In the lab, MoRh3 (P63/mmc) shows a volume of 14.02 Å³/atom (diffraction). Within PET-OMat-S (machine-learned potential), Ni3Sn-type MoRh3 is found to have a volume of 14.3 Å³ per atom.

Ni3AuIn8 (Pm-3m) was studied in GGA-PBEsol, where its volume equals 20.2 Å³ per atom.

Pd3In (R-3m) was studied in GGA-PBEsol, where its volume equals 15.6 Å³ per atom.

Si2CN4 (Aea2) was studied in GGA-PBEsol, where its volume equals 13.4 Å³ per atom.

Within GGA-PBEsol, Er2O2S (P-3m1) is found to have a volume of 15.7 Å³ per atom.

BaInPdCd (R3m) was studied in GAM, where its volume equals 30.7 Å³ per atom.

Within r²SCAN, In4Sb3N (P-43m) is found to have a volume of 29.2 Å³ per atom.

stannite Cu2CdSnTe4 (uniaxial [001] strain of +0.8%) was studied in r2SCAN+rVV10, where its volume equals 29.8 Å³ per atom.

Within HSE12s+SOC, LiNi2Si (Fm-3m) is found to have a volume of 10.2 Å³ per atom.

ordered KCaSb0.5As0.5 (P4mm) was studied in r²SCAN, where its volume equals 36.3 Å³ per atom.

In experiments on AlN (P63mc) at ambient pressure, the volume is 10.43 Å³/atom (diffraction). Within GGA-PBEsol, AlN (F-43m) (at 4 GPa) is found to have a volume of 10.3 Å³ per atom.

Within SevenNet-l3i5 (machine-learned potential), Ti2PdIn (P4/mmm) is found to have a volume of 17.5 Å³ per atom.

Within HSE, RaAlInTe4 (I222) is found to have a volume of 38.6 Å³ per atom.

Within PET-OMat-S (machine-learned potential), Ni2CuAl3 (Cmmm) is found to have a volume of 12.4 Å³ per atom.

Within GGA-PBEsol, ScZrRhCu (F-43m) (at 6 GPa) is found to have a volume of 16.1 Å³ per atom.

YFe2GeSi (I4mm) (+0.75% biaxial strain in the (001) plane) was studied in GGA-PBEsol, where its volume equals 15.0 Å³ per atom.

Pt3AuAl8 (Pm-3m) was studied in OFR2, where its volume equals 17.2 Å³ per atom.

Within r²SCAN, CaCuPtSi2 (I-4m2) ((001)-plane biaxial strain: +2.4%) is found to have a volume of 17.2 Å³ per atom.

Within GGA-PBEsol, ZnO2 (Pa-3) (-1.5% biaxial strain in the (001) plane) is found to have a volume of 9.5 Å³ per atom.

As measured, Lu2Si2O7 (C2/m) has a volume of 12.51 Å³/atom (293 K, diffraction). Within SevenNet-l3i5 (machine-learned potential), C-type Lu2Si2O7 is found to have a volume of 12.7 Å³ per atom.

Within BEEF-vdW, MnIr2 (Cmmm) (uniaxial [010] strain of +1.2%) is found to have a volume of 14.1 Å³ per atom.

In the lab, Zr2Se (Pnnm) shows a volume of 19.98 Å³/atom (diffraction). Zr2Se (P-3m1) was studied in mBEEF, where its volume equals 21.8 Å³ per atom.

Within PET-OMat-S (machine-learned potential), ordered Cd0.75Hg0.25S0.5Se0.5 (P3m1) is found to have a volume of 28.2 Å³ per atom.

Within LDA, GaAl2P3 (P3m1) (external pressure of 2 GPa) is found to have a volume of 19.7 Å³ per atom.